First-principles data

Q: What does MACE-MPA-0 (machine-learned potential) give for Cd2InVO6 in C2/m (-2% uniaxial strain along [001])?
A: The total energy per atom referenced to zero strain is 3.180 meV/atom and the uniaxial stress (+ tensile, − compressive) is -4.160 GPa.

Q: What does PBEsol give for NiAl3 in R-3m (-0.75% biaxial strain in the (0001) plane) (remark: doubtful)?
A: The unit-cell parameter c is 24.95 Å.

Q: What does PET-OMat-S+D3(BJ) (machine-learned potential) give for magnesium thioaluminate in Pnma, orthorhombic (+1.5% biaxial strain in the (010) plane)?
A: The volume is 19.1 A^3/atom.
As measured, unstrained MgAl2S4 (Pnma) has a volume of 19.10 Å³/atom (diffraction).

Q: What does HSE06 give for CrMn2Se3 in C2/m?
A: The net spin moment is 0.17 μB/atom.

Task: estimate the PBE0@PBE result for Ca3H2I4 in I4/mmm (at 3 GPa).
Answer: computed minimum direct band gap 4.516 eV

Q: What does LDA give for GeNi3Si4 in R3, rhombohedral?
A: The N(E) within ~0.2 eV of E_F is 0.402 states/eV per atom.

Task: estimate the PBE result for the sodium tin phosphide NaSnP in P63mc, hexagonal (+3% biaxial strain in the (10-10) plane, other dimensions held) (remark: without LO-TO splitting).
Answer: highest optical phonon frequency at Γ 297 cm^-1

Task: estimate the PBE result for MgSiSb2 in Pna21, orthorhombic.
Answer: length of lattice vector a 7.564 Å, b lattice parameter 9.034 Å, unit-cell parameter c 7.275 Å, crystallographic density D_x 3.953 g/cc, mean nearest-neighbour distance 2.657 Å and minimum pair distance r_min around Mg sites 2.819 Å

Task: estimate the PBE result for Ba7CaPb8O24 in Pm-3m (on the lattice of Ba7CaZr8O24).
Answer: mean nearest-neighbour distance 2.281 Å and ⟨d⟩ from the Pb site to its 6 NNs 2.110 Å

Task: estimate the PBEsol result for elpasolite-type Cs2AgInF6.
Answer: lowest Γ-point phonon frequency excluding acoustic modes (imaginary reported as negative) 56.64 cm^-1

Task: estimate the PET-MAD-S 1.6 (machine-learned potential) result for SrPtIn2 in Cmcm (+3% shear strain between [001] and [100]).
Answer: total energy per atom referenced to zero strain 3.674 meV/atom and tangential stress 1.585 GPa

Q: What does MACE-MPA-0 (machine-learned potential) give for the indium gallium aluminum selenide In2GaAlSe6 in R3, rhombohedral?
A: The volume is 24.2 A^3/atom.

Task: estimate the PET-MAD-S 1.6 (machine-learned potential) result for PbSi4C5 in I-4, tetragonal.
Answer: lowest Γ-point phonon frequency excluding acoustic modes (imaginary reported as negative) 184.6 cm^-1

Q: What does PBE+U give for the europium strontium iodide EuSr2I6 in C2/c, monoclinic?
A: The formation energy per atom is -1.92 eV atom⁻¹.

Task: estimate the PET-OMAD-S (machine-learned potential) result for Al2Sn intermetallic in I4/mmm, tetragonal (remark: doubtful: it relaxed to a cell whose proportions differ from the given one's by over 8%).
Answer: lowest Γ-point phonon frequency excluding acoustic modes (imaginary reported as negative) 45.97 cm^-1

Task: estimate the PBEsol result for PbZrO2Se in P4/mmm, tetragonal (at 10 GPa) (remark: without LO-TO splitting).
Answer: highest optical phonon frequency at Γ 503 cm^-1

Q: What does PBE give for the indium gallium aluminum antimonide In2GaAlSb4 in Fmm2, orthorhombic (-1.5% biaxial strain in the (001) plane)?
A: The longest Al bond length in the first coordination shell is 2.713 Å and the perpendicular strain ε_⊥ along the (001) normal is 1.542 %.

Task: estimate the rev-vdW-DF2 result for 1T-platinum diselenide in P-3m1, trigonal (-3% biaxial strain in the (0001) plane, other dimensions held) (remark: without LO-TO splitting).
Answer: highest optical phonon frequency at Γ 224 cm^-1

Q: What does r²SCAN give for In2GaAlP4 in Cm (-3% biaxial strain in the (001) plane, other dimensions held)?
A: The static ε_r is 11.0.

Q: What does r²SCAN give for a 2D sheet of Mo2S3Se (-1.5% uniaxial strain along a shortest lattice vector) (remark: doubtful)?
A: The electron affinity is 4.00 eV.

Task: estimate the PBE result for Co3Fe intermetallic in C2/m, monoclinic.
Answer: net spin moment 1.86 μB/atom

Task: estimate the rVV10 result for the titanium chromium nitride Ti3Cr2N5 in C2/m, monoclinic (+1.6% biaxial strain in the (010) plane, other dimensions held).
Answer: N(E) within ~0.2 eV of E_F 0.400 states/eV per atom, spin polarization near E_F -16.42 % and largest on-site spin moment 2.202 Bohr magnetons

Q: What does PBE give for the barium gallium tantalum oxide Ba2GaTaO6 in P4/mmm, tetragonal?
A: The volume is 13.7 A^3/atom.

Q: What does PBEsol give for Re2PtGa in Pmmm?
A: The formation energy per atom is 0.14 eV atom⁻¹.